Computed values

At the PET-MAD-S 1.6 (machine-learned potential) level, Sn₃GeRuP₄ (space group P1, no. 1) shows a bulk modulus B of 91 GPa.
At the DFT-PBEsol level, TiRu₄Pt (space group F4̄3m, no. 216) shows a D(E) averaged from about 0.2 eV below to about 0.2 eV above EF of 1.613 states/eV per atom.
According to DFT-r2SCAN, Al2Cu2S2TeSe (space group Cm) has a ΔEf of -0.59 eV atom⁻¹.
At the DFT-r2SCAN level, SrBa₂Br₅Cl (space group Cm, no. 8) shows a ρ_calc of 4.086 g/cm3, an average distance from each atom to its closest neighbor of 3.205 Å, a lattice constant a of 17.71 Å, a lattice constant b of 5.344 Å, a lattice constant c of 7.570 Å and a ∠(a, c) of the conventional cell of 115.3 °.
At the PBEsol+D3(BJ) level, hcp Ar (8 GPa) (remark: without LO-TO splitting) shows a top zone-centre optical mode of 212 cm⁻¹.
At the DFT-PBEsol level, V₁₀InGa (space group C2/m, no. 12) shows a D(E) averaged from about 0.4 eV below to about 0.4 eV above EF of 0.979 states/eV per atom, an arithmetic mean of the Voigt and Reuss shear moduli of 71.35 GPa, a Young's modulus E in the Hill approximation of 188.9 GPa, a highest Γ-point phonon frequency of the simulation cell of 334.6 cm⁻¹, a ΔH_mix relative to V₅In (Cmmm) and V₅Ga (Cmmm) of 9.664 meV/atom and a Poisson's ratio from the Hill-averaged bulk and shear moduli of 0.324.
At the r2SCAN+D3(BJ) level, Lu8Si5C (space group I-4) shows a ΔEf of -0.69 eV atom⁻¹.
Measurements on unstrained CuBS2 (I-42d) find a band gap of 3.61 eV (powder, UV-Vis diffuse reflectance). At the evGW0@r2SCAN level, chalcopyrite CuBS₂ ((110) in-plane biaxial strain of +3%, no out-of-plane cell relaxation) shows a calculated electronic band gap of 2.61 eV.
At the DFT-r2SCAN level, Cd₄SSeTe₂ (space group Amm2, no. 38) shows a ΔEf of -0.65 eV atom⁻¹.
As measured, unstrained AgGaTe2 (I-42d) has a band gap of 1.32 eV. According to HSE12s, AgGaTe2 (space group P3m1) (on the lattice of InGaTe2) has a calculated electronic band gap of 0.00 eV.
When CuGeO3 (Pmma) is measured, the volume is 11.95 Å³/atom (diffraction). According to r2SCAN+rVV10, orthorhombic CuGeO₃ (remark: not the ground state) has a volume of 11.6 Å³/atom.
According to SevenNet-0 (machine-learned potential), PtAlSi (space group P4/nmm, no. 129) has a softest optical mode frequency at q = 0 (negative if unstable) of 82.57 cm⁻¹.
According to DFT-HSE06, LaRu₂Ge₂ (space group I4/mmm, no. 139) (in the LaCo₂Ge₂ lattice) has a calculated electronic band gap of 0.00 eV.
At the DFT-r2SCAN level, Ti₆CSb (space group R3̄, no. 148) shows a phonon resistivity ρph perpendicular to c at room temperature of 66.94 uOhm cm, a c-axis resistivity due to electron-phonon scattering at room temperature of 63.90 uOhm cm, an EPC constant λ of 0.284 and an electron mean free path at room temperature of 4.049 nm.
According to DFT-PBEsol, Mn₄GaAl (space group Cmmm, no. 65) has a D(E) averaged from about 0.2 eV below to about 0.2 eV above EF of 0.945 states/eV per atom, an arithmetic mean of the Voigt and Reuss shear moduli of 123.3 GPa, a Young's modulus E in the Hill approximation of 313.7 GPa, a Poisson's ratio from the Hill-averaged bulk and shear moduli of 0.272, a longitudinal sound velocity vl (polycrystalline) of 7.106 km/s and a S-wave velocity of the polycrystalline material of 3.979 km/s.
At the DFT-PBEsol level, TaNbCu₃Al₃ (space group P4mm, no. 99) ((001)-plane biaxial strain: -1.5%) shows a D(E) averaged from about 0.2 eV below to about 0.2 eV above EF of 0.509 states/eV per atom, a strain-induced change in total energy of 4.498 meV/atom and an average in-plane stress (tensile positive) of -3.404 GPa.
At the MACE-MPA-0 (machine-learned potential) level, NbSi₃C₄ (space group P3m1, no. 156) shows a volume of 11.5 Å³/atom.
According to DFT-PBEsol, AlB2-type HfB₂ (+3% uniaxial deformation along [112̄0]) has a softest optical mode frequency at q = 0 (negative if unstable) of 431.0 cm⁻¹.
According to DFT-r2SCAN, NaLiCa₂AsP (space group Pm, no. 6) (periodic 2/2 multilayer) (remark: doubtful) has a hole effective mass (harmonic mean over directions) of 2.408 m₀.
According to DFT (LDA), CdSnSe (space group P3m1, no. 156) has a bulk modulus B of 53 GPa.
According to rVV10, Cd₂MnCl₆ (space group P3̄1m, no. 162) has an elastic stiffness constant C44 of 6.67 GPa, a highest Γ-point phonon frequency of the simulation cell of 225.9 cm⁻¹, a largest local spin magnetic moment μ_spin of 4.492 μ_B and a Poisson's ratio from the Hill-averaged bulk and shear moduli of 0.307.
At the PET-OMAD-S (machine-learned potential) level, SrPdSb (space group P6₃/mmc, no. 194) shows a bulk modulus B of 57 GPa.
According to PET-OMat-S (machine-learned potential), Mn₂C (space group I4/mcm, no. 140) has a volume of 8.6 Å³/atom.
According to DFT-HSE06, CsKWO₂F₄ (space group Cm, no. 8) ((001) in-plane biaxial strain of +3%, no out-of-plane cell relaxation) has a calculated electronic band gap of 4.81 eV.